Simulation summary

Compound  Space group  System  Theory  Remark  Result  lab value
BaZnOS  P3m1  -  HISS+SOC  -  calculated bandgap energy 4.11 eV  BaZnOS (Cmcm): band gap 3.9 eV (powder, diffuse reflectance)
In2Ga4NP4As  P1  under biaxial strain of -0.5% in the (100) plane  DD-RSH-CAM  -  calculated minimum vertical band gap 1.037 eV  -
Hg2Mg4S3Se3  P3m1  -  HSE06  -  heat of formation -1.06 eV/atom  -
Ti2Pt2GeSi  R3m  -3% biaxial strain in the (0001) plane, other dimensions held  r²SCAN  -  static relative permittivity 20.7  -
Mg2Sc6N  Fm-3m  -  MS1  -  heat of formation -0.43 eV/atom  -
Ti3Sn  Pm-3m  -  HSE06  -  DOS within ~0.2 eV of EF 0.759 states/eV per atom; average Fermi velocity 2.595 10⁵ m/s  -
Na2AsPS4  P1  +2% uniaxial strain along [001]  LDA  -  calculated minimum vertical band gap 1.274 eV  -
PbTe (lead(II) telluride)  P63/mmc  -  PBEsol  -  average volume per atom 34.0 Å³/atom  PbTe (Fm-3m): volume 33.60 Å³/atom (diffraction)
Ca3SnSe4  P4/mmm  at p = 2 GPa  r²SCAN  -  calculated minimum vertical band gap 0.458 eV  -
Ta3Cr  P4/mmm  under biaxial strain of +2% in the (100) plane  HSE06  -  DOS within ~0.2 eV of EF 0.850 states/eV per atom; average Fermi velocity 4.719 10⁵ m/s; strain energy Es 13.78 meV per atom; ⟨σ∥⟩ (tension positive) 6.647 GPa  -
CsAg2RhF6  R-3  -  LDA  -  C33 35.03 GPa; C44 12.83 GPa; Poisson's ratio (Hill) 0.401; longitudinal acoustic velocity (polycrystalline average) 3.221 km s⁻¹; transverse acoustic velocity vT in polycrystalline form 1.308 km s⁻¹; Debye temperature from elastic constants 174.7 K  -
Au2CdPbS2Se2  Fmm2  -  r2SCAN+D3(BJ)  doubtful: it includes the strain energy of another functional's geometry  heat of formation -0.20 eV/atom  -
In2Ga2AsP3  P3m1  -  rSCAN  doubtful: it includes the strain energy of another functional's geometry  heat of formation -0.38 eV/atom  -
SrNb2Au2  I4/mmm  -  HSE06  doubtful: the cell is unstable against strain in DFT  C11 87.11 GPa; C12 122.8 GPa; C13 74.13 GPa; C33 148.5 GPa; C44 41.13 GPa  -
LiCdSBr  P3m1  -  PET-OMat-S (machine-learned potential)  -  heat of formation -1.12 eV/atom  -
Cd3Zn2STe4  Imm2  -  PBEsol0  -  calculated minimum vertical band gap 2.068 eV  -